[TPSS] MgO5Zr2 [#63] (remark: doubtful): hole mass (harmonic mean over directions) = 1.196 m_e
[PBE] CHfN2Nb2 [#44], uniaxial [010] strain of -2.4%: density of states within about 0.2 eV of the Fermi level = 0.286 states/eV per atom
[PET-OMat-S+D3(BJ) (machine-learned potential)] trigonal As2Mg3: volume = 20.5 Å³ per atom [experiment: As2Mg3 (Pn-3m): volume 22.70 Å³/atom (diffraction)]
[PBEsol] SSeZr [#198]: volume = 21.5 Å³ per atom
[LDA] GeO7Sc2Si [#8]: calculated smallest direct gap = 4.527 eV
[PBEsol] GeSeSnTe [#25]: bulk modulus = 43 GPa
[rVV10] I3PbTl [#221], under 6 GPa: lowest optical phonon at the zone centre (negative if imaginary) = -53.14 cm⁻¹
[PET-OMat-S (machine-learned potential)] InGaAsSb [Cm], +3% biaxial strain in the (010) plane: energy relative to the unstrained cell = 14.36 meV/atom, mean in-plane stress, positive in tension = 2.479 GPa